First-principles data

Cs2GeP2 (Ibam), -1.2% biaxial strain in the (100) plane / HSEsol+SOC / calculated band gap: 1.86 eV
Mg2CdZnO4 (R3m), +3% uniaxial strain along [0001] / HSE06 / calculated band gap: 2.85 eV
TiSnPtS6 (P3m1), +5.4% shear strain between [1-100] and [11-20] / MS2 / calculated band gap: 0.44 eV
Ge2BiGaTe5 (Cm) / r²SCAN0 / calculated band gap: 1.32 eV
Cd2PdPtH8 (C2/m), on the lattice of Ca2PdPtH8 / HSE06 / calculated band gap: 2.12 eV
WMo3Se8 (P-6m2) / MN15-L / calculated band gap: 0.94 eV
Ag2Ga2GeO6 (C2/m) / r2SCAN / calculated band gap: 1.43 eV
SnSi4 (C2/m) / r2SCAN / calculated band gap: 0.34 eV
Cs2SnBrCl3I2 (Fmm2) / HSE06 / calculated band gap: 1.90 eV
AgCNS (R3m) / DSH / calculated band gap: 4.88 eV; vs observed: AgCNS (C2/c): band gap 3.4 eV (powder, nanostructure, diffuse reflectance)
germanane (germanium monohydride) (P-3m1) / HSE06 / calculated band gap: 1.81 eV
IrCd2 (Fm-3m) / SCAN / calculated band gap: 0.00 eV